Calculated properties

| crystal | space group | case | experimental value | method | result |
|---|---|---|---|---|---|
| SrMnO3 | Pm-3m | - | SrMnO3 (4H hexagonal perovskite, P63/mmc): band gap = 2.5 eV (film, UV-Vis transmission) | r2SCAN+U | computed band gap 0.83 eV |
| trigonal Bi8O24Sr3Zn | P-31m, No. 162 | - | - | r2SCAN+rVV10 | total magnetic moment per atom 0.00 μB per atom |
| hexagonal BaIr2O6 | P6_3/mcm, No. 193 | (0001) facet | - | r²SCAN | surface formation energy 0.73 J/m^2 |
| trigonal Cl2NRbSr2 | P-3m1, No. 164 | - | - | r²SCAN | optical dielectric constant calculated with r2SCAN 3.63 |